Computed values

crystal; space group; system; functional; remark; result; measured
SrSnS2; #11; (010)-oriented surface, 6.2 Å film; DFT-PBEsol; -; calculated smallest direct gap 0.750 eV; -
Ge2Si; P2/m; (001) surface, 9.7 Å film, hydrogen-capped; HSE12s; -; calculated smallest direct gap 1.609 eV; -
BaCuAs; #109; (100)-oriented surface, 4.4 Å film; DFT-r2SCAN; -; calculated smallest direct gap 0.382 eV; -
K2CdSnS4; #121; (001)-oriented surface, 13.4 Å film; DFT-HSE06; -; calculated smallest direct gap 1.136 eV; -
ordered AlP0.75As0.25; #156; -; MS-PBEl; -; calculated smallest direct gap 2.568 eV; -
Rb2MgHF3; -; (100)-oriented film, about 10 Å thick ({100} on the underlying tetragonal axes), with Cs for the outermost Rb; SOGGA; -; calculated smallest direct gap 3.306 eV; -
AgAlS2; #166; -; vdW-DF2; -; calculated smallest direct gap 2.156 eV; AgAlS2 (chalcopyrite, I-42d): band gap = 3.13 eV
Mg2AgAlS4; #121; (100)-oriented surface, 14.2 Å film; PBEsol+D3(BJ); -; calculated smallest direct gap 1.655 eV; -
InGaSTe; R3m; sheet, 3 layers; rVV10; -; calculated smallest direct gap 0.370 eV; -
Sc2SbS; R3m; (11-20) surface, 7.4 Å film; DFT-HSE06; doubtful; calculated smallest direct gap 0.323 eV; -
WSi2O6; #15; -; DFT-HSE06; -; calculated smallest direct gap 1.226 eV; -
KRhSe2; R3m; (11-20) surface, 5.7 Å film; DFT-HSE06; -; calculated smallest direct gap 0.389 eV; -
MgZn2O3; P-3m1; -; HSE12; -; calculated smallest direct gap 4.285 eV; MgZn2O3 (alloy, P63mc): band gap = 3.99 eV (film, optical transmission)
ordered In1.5Al0.5NAs; #8; (010)-oriented surface, 3.6 Å film; DFT-HSE06; -; calculated smallest direct gap 2.462 eV; -
rutile SnO2; -; (101)-oriented surface, 8.0 Å film; HSE12; -; calculated smallest direct gap 2.707 eV; SnO2 (P42/mnm): band gap = 3.6 eV (n-type)
MgHgTe2; I-42d; (110) surface, 13.7 Å film; HISS; -; calculated smallest direct gap 2.321 eV; -
AlGeO3; #162; -; DFT-PBEsol; -; calculated smallest direct gap 3.264 eV; -
Cd6S2Se3Te; P31m; (10-10) surface, 6.4 Å film; DFT-r2SCAN; -; calculated smallest direct gap 2.232 eV; -
CoGeTe; #61; (001)-oriented surface, 11.0 Å film; HISS+SOC; -; calculated smallest direct gap 1.229 eV; bulk CoGeTe (orthorhombic, Pbca): band gap = 0.6 eV (approximate)
Ba2CN2Br2; C2/m; -; DFT-HSE06; -; calculated smallest direct gap 5.160 eV; -
Ag2HgGeSeTe3; Cm; (010) surface, 13.3 Å film; DFT-r2SCAN; -; calculated smallest direct gap 0.774 eV; -
ordered In0.25Al0.75As0.75Sb0.25; #156; (11-20)-oriented surface, 6.2 Å film; N12-SX; -; calculated smallest direct gap 1.345 eV; -
NaCaCoH6; #216; (110)-oriented surface, 9.8 Å film; DFT-HSE06; -; calculated smallest direct gap 4.306 eV; -
Te2As2Se; R-3m; -; HSE03; -; "calculated smallest direct gap 0.788 eV; hole mass (harmonic mean over directions) 0.252 m_e"; -
Cd2OTe; #122; -; DFT-HSE06; -; calculated smallest direct gap 0.610 eV; -
BaAlSiF; #129; (100)-oriented surface, 12.6 Å film; DFT-HSE06; -; calculated smallest direct gap 0.319 eV; -
CaO2; #71; (001)-oriented surface, 9.1 Å film; HSEsol; -; calculated smallest direct gap 4.082 eV; -
La3NPBi; #11; (110)-oriented surface, 7.7 Å film; SOGGA; -; calculated smallest direct gap 0.620 eV; -
BaIrAlO6; #149; (11-20)-oriented surface, 5.1 Å film; DFT-HSE06; -; calculated smallest direct gap 2.158 eV; -
AlIn2Se3; #1; two-dimensional structure, 2 layers; r2SCAN+D3(BJ); -; calculated smallest direct gap 2.014 eV; -
ordered Cd0.75Zn0.25S0.25Te0.75; #160; (11-20)-oriented surface, 4.4 Å film; optPBE-vdW; -; calculated smallest direct gap 1.962 eV; -
layered antiperovskite Na4OI2; -; (100)-oriented surface, 4.6 Å film; DFT-HSE06; -; calculated smallest direct gap 3.380 eV; -